YbRuSi<sub>3</sub> in I4mm by r²SCAN -> shear modulus 29 GPa, Young's modulus 81 GPa
NbOF<sub>3</sub> in Cc by r²SCAN -> shear modulus 17 GPa, Young's modulus 45 GPa
Y<sub>3</sub>Zr<sub>9</sub>Pt<sub>9</sub>Au<sub>3</sub>Sb<sub>14</sub>As<sub>2</sub> in R3 by r²SCAN -> shear modulus 47 GPa, Young's modulus 125 GPa
Hf2N2Te in P-3m1 by r²SCAN -> shear modulus 78 GPa, Young's modulus 199 GPa
Ti<sub>2</sub>InN in P6<sub>3</sub>/mmc by GGA-PBEsol -> shear modulus 92 GPa, Young's modulus 230 GPa
NaAlSn5 in P1 by r2SCAN+rVV10 -> shear modulus 22 GPa, Young's modulus 56 GPa
MoReTc<sub>2</sub> in P4<sub>2</sub>/mmc by r²SCAN -> shear modulus 102 GPa, Young's modulus 277 GPa
CaTiO3 in R-3 by r²SCAN -> shear modulus 66 GPa, Young's modulus 173 GPa [lab value: CaTiO3 (Pnma): shear modulus = 106 GPa (ultrasonic interferometry)]
Cd<sub>2</sub>SiTe<sub>2</sub>Se<sub>2</sub> in C2 by r2SCAN+rVV10 -> shear modulus 17 GPa, Young's modulus 44 GPa
Rb2Au3 in Immm by r²SCAN -> shear modulus 16 GPa, Young's modulus 41 GPa
ScB3C3 in P-62m by r²SCAN -> shear modulus 106 GPa, Young's modulus 263 GPa
Cu<sub>3</sub>Mn<sub>3</sub>O<sub>8</sub> in P4<sub>3</sub>2<sub>1</sub>2 by r2SCAN+U -> shear modulus 52 GPa, Young's modulus 140 GPa
ZnRh<sub>2</sub>Se<sub>4</sub> in Fd-3m by r²SCAN -> shear modulus 39 GPa, Young's modulus 104 GPa
LiRh<sub>2</sub>Ga<sub>3</sub> in P-3m1 by GGA-PBEsol -> shear modulus 57 GPa, Young's modulus 151 GPa
CsNi2CoO6 in P-31m by r2SCAN+U -> shear modulus 34 GPa, Young's modulus 87 GPa
BaBe<sub>3</sub>O<sub>4</sub> in P-62c by r²SCAN -> shear modulus 82 GPa, Young's modulus 207 GPa